{"formula": "CdAs2O6", "sg": "P-31m", "xc": "LDA", "enthalpy of formation [eV/atom]": -1.58}
{"formula": "monoclinic aluminium tantalate", "sg": "C2/m, monoclinic", "xc": "r2SCAN", "enthalpy of formation [eV/atom]": -3.20}
{"formula": "rhombohedral SnCuAsTe", "sg": "R3m, rhombohedral", "xc": "r2SCAN+SOC", "enthalpy of formation [eV/atom]": -0.14}
{"formula": "KBO2", "sg": "I-42d", "expt.": "KBO2 (phase not stated): formation enthalpy -995 kJ/mol (single crystal, 298.15 K, extrapolated from K2O-B2O3 mixtures of lower K2O content, solution calorimetry)", "xc": "SCAN+rVV10", "enthalpy of formation [eV/atom]": -2.37}
{"formula": "tetragonal SnY2CaN", "sg": "P4/mmm, tetragonal", "xc": "PBEsol", "enthalpy of formation [eV/atom]": -1.15}
{"formula": "SnPbSi", "sg": "Imm2", "xc": "AM05", "remark": "doubtful: it includes the strain energy of another functional's geometry", "enthalpy of formation [eV/atom]": 0.29}
{"formula": "Hf2CrMn3", "sg": "R-3m", "xc": "PBEsol", "enthalpy of formation [eV/atom]": -0.25}
{"formula": "A15 trimolybdenum silicide", "expt.": "formation enthalpy -125.2 kJ/mol (298 K, combustion calorimetry)", "xc": "WC", "remark": "doubtful: it includes the strain energy of another functional's geometry", "enthalpy of formation [eV/atom]": -0.35}